{"compound": "WZ indium monoarsenide", "system": "ε_biax = -1% in the (0001) plane", "method": "PBE", "remark": "without LO-TO splitting", "highest-frequency Γ mode without LO–TO splitting [cm-1]": 205, "expt.": "InAs (P63mc): highest zone-centre phonon 217.2 cm⁻¹ (nanostructure, 78 K, Raman scattering)"}
{"compound": "Mo-Co compound MoCo9", "space_group": "P-6m2, No. 187", "system": "ε_biax = +0.8% in the (0001) plane", "method": "PBEsol", "a-axis lattice constant [Å]": 2.533, "c [Å]": 19.91, "mass density [g/cm3]": 9.406, "average distance from each atom to its closest neighbor [Å]": 2.442, "minimum first-shell coordination distance d_min of Co [Å]": 2.429, "maximum distance from Co to its first-shell neighbors [Å]": 2.615}
{"compound": "Li6BSi2", "space_group": "P-62m, No. 189", "method": "PBE", "ΔEf [eV atom⁻¹]": 0.05}
{"compound": "PbSi5C6", "space_group": "P3m1, No. 156", "method": "optB88-vdW", "calculated VBM–CBM gap [eV]": 0.26}
{"compound": "Pt-Ag-Ir compound PtAg2Ir3", "space_group": "P4mm, No. 99", "method": "PET-OMat-S (machine-learned potential)", "GH [GPa]": 84.64, "Hill Young's modulus EH [GPa]": 221.5, "elastic constant C11 [GPa]": 390.0, "elastic constant C12 [GPa]": 101.8, "elastic constant C13 [GPa]": 134.7, "elastic constant C33 [GPa]": 240.8}
{"compound": "PbAs2S4", "space_group": "Pnma, No. 62", "system": "ε_biax = +1.5% in the (010) plane", "method": "PBE", "elastic strain energy [meV atom⁻¹]": 0.744, "average in-plane normal stress (+ tensile, − compressive) [GPa]": 0.418}
{"compound": "ordered GaSe0.25S0.75", "space_group": "P3m1, No. 156", "system": "(0001) in-plane biaxial strain of +1.5%, no out-of-plane cell relaxation", "method": "LDA", "hole effective mass mh* harmonically averaged over directions [m_e]": 0.278}
{"compound": "yttrium scandium gallium nitride YSc3Ga3N7", "space_group": "R3m, No. 160", "method": "PBEsol", "V/N [A^3/atom]": 10.9}
{"compound": "vanadium niobium carbide VNbC2", "space_group": "P-6, No. 174", "method": "PET-OMat-S (machine-learned potential)", "ΔEf [eV atom⁻¹]": -0.02}
{"compound": "TaNbSi2", "space_group": "R-3m", "method": "optB88-vdW", "density of states within about 0.2 eV of the Fermi energy [states/eV per atom]": 0.648, "mean carrier speed at the Fermi energy [10⁵ m/s]": 4.891}
{"compound": "indium manganese tin telluride In2MnSnTe4", "space_group": "I-42m, No. 121", "method": "LAK", "largest on-site spin moment [μ_B]": 4.287}
{"compound": "sodium indium gold sulfide Na6InAuS4", "space_group": "R-3, No. 148", "method": "PBEsol", "mass density [g/cm3]": 3.248, "average distance from each atom to its closest neighbor [Å]": 2.608, "a-axis lattice constant [Å]": 7.512, "c [Å]": 18.14, "average distance from the Na site to its 6 nearest neighbors [Å]": 2.989}